{"compound": "ordered Mg₀.₈₇₅Zn₀.₁₂₅S", "space_group": "Cmmm", "system": "Ag on the Mg site (site 1 of 4), 1 in 21", "method": "r2SCAN+rVV10", "remark": "doubtful: it includes the strain energy of another functional's geometry", "substitution energy [eV]": 4.14}
{"compound": "Au2Ag", "space_group": "Immm", "system": "(010) surface, 10.2 Å film", "method": "PET-OMat-S (machine-learned potential)", "surface energy [J/m2]": 0.85}
{"compound": "ordered Si₀.₃₇₅Ge₀.₆₂₅", "space_group": "P4̄3m", "system": "Ga on the Si site, 16.7% Ga", "method": "PBEsol", "lattice constant a [Å]": 5.605, "mean distance from the doped site to its 4 nearest neighbours [Å]": 2.425, "change in volume per atom [%]": 0.938}
{"compound": "zircon-type BTaO₄ (110) surface", "system": "6.6 Å film", "method": "PBEsol", "mean distance to the nearest neighbour [Å]": 1.577, "distance between the film's outermost nuclei [Å]": 6.193, "shortest distance between two atoms [Å]": 1.468}
{"compound": "Ag1 Na1 Sc2 Te4", "space_group": "P4/mmm", "method": "PET-MAD-S 1.6 (machine-learned potential)", "energy of formation [eV/atom]": -1.02}
{"compound": "Li2PtH4", "space_group": "I4/mmm", "system": "neutral H vacancy, 28-atom cell, from the pure elements", "method": "PBEsol", "defect formation energy [eV]": 1.55}
{"compound": "Bi2 Mn1 Se2 Te2", "space_group": "R3̄m", "method": "PBE+D3(BJ)", "lattice constant a [Å]": 4.177, "lattice constant c [Å]": 38.87, "density [g/cm³]": 7.517, "mean distance to the nearest neighbour [Å]": 2.859, "mean spacing of the layers [Å]": 12.96}
{"compound": "S1 Se1 Sn1", "space_group": "P1", "system": "isolated sheet, 2 layers", "method": "r2SCAN+D3(BJ)", "remark": "doubtful", "ionization energy [eV]": 6.64}
{"compound": "rock-salt PbSe (110) surface", "system": "8.8 Å film", "method": "r2SCAN+rVV10", "computed band gap [eV]": 1.34, "measured": "bulk PbSe (Fm-3m): band gap 0.27 eV (approximate)"}
{"compound": "Hg3Te2Br2", "space_group": "I213", "system": "neutral Br vacancy, 28-atom cell", "method": "PBEsol", "computed widest gap near the Fermi level [eV]": 1.687, "computed gap between filled and empty levels [eV]": 0.000, "measured": "undoped Hg3Te2Br2 (cubic, I213): band gap 2.7 eV"}
{"compound": "Ag1 Bi1 S2", "space_group": "R3̄m", "method": "PBEsol", "volume [Å³/atom]": 21.2, "measured": "Ag1 Bi1 S2 (P-3m1): volume 22.79 Å³/atom (diffraction)"}
{"compound": "ordered Ta₀.₅Nb₀.₅C", "space_group": "P6̄m2", "method": "LDA", "density of states within about 0.4 eV of the Fermi level [states/eV per atom]": 0.428}
{"compound": "B4 N3 P1 (010) surface", "space_group": "Cm", "system": "5.4 Å film", "method": "LDA", "ionization energy [eV]": 5.93}
{"compound": "ordered InSe₀.₇₅S₀.₂₅", "space_group": "Cm", "system": "isolated sheet, 1 layer", "method": "PBE+D3(BJ)", "mean distance to the nearest neighbour [Å]": 2.616, "height between the outermost atoms [Å]": 5.436, "lattice constant a [Å]": 3.988, "lattice constant b [Å]": 6.903}
{"compound": "Al1 V1 (112̄0) surface", "space_group": "P6̄m2", "system": "8.2 Å film", "method": "PBEsol", "surface energy [J/m2]": 2.16}
{"compound": "Cu1 Mg1 O2 (001) surface", "space_group": "I4₁/amd", "system": "9.1 Å film", "method": "PBE", "surface energy [J/m2]": 0.59}
{"compound": "L10 PdAu", "method": "PET-MAD-S 1.6 (machine-learned potential)", "volume [Å³/atom]": 16.3}
{"compound": "Ag1 Co2 (110) surface", "space_group": "I4/mmm", "system": "3.8 Å film", "method": "PET-OMat-S (machine-learned potential)", "surface energy [J/m2]": 1.61}
{"compound": "Nb1 S1 Te1", "space_group": "P6̄m2", "system": "Bi on the S site, 1 in 8", "method": "PBE+D3(BJ)", "substitution energy [eV]": 2.50}
{"compound": "ordered In₀.₄Al₀.₆P₀.₈As₀.₂ (100) surface", "space_group": "Imm2", "system": "6.0 Å film", "method": "HSE06@PBE", "ionization energy [eV]": 5.85}
{"compound": "ordered MgS₀.₅Te₀.₅ (010) surface", "space_group": "Cm", "system": "4.3 Å film", "method": "HSE06", "electron affinity [eV]": 2.78}
{"compound": "Mg2CdHgI8", "space_group": "Pm", "method": "PBE+D3(BJ)", "volume [Å³/atom]": 39.8}
{"compound": "Ca2 N1", "system": "(112̄0) surface slab, about 9 Å thick", "method": "r2SCAN+rVV10", "work function [eV]": 2.38}
{"compound": "r-BN", "system": "isolated sheet, 1 layer", "method": "LDA", "ionization energy [eV]": 6.09}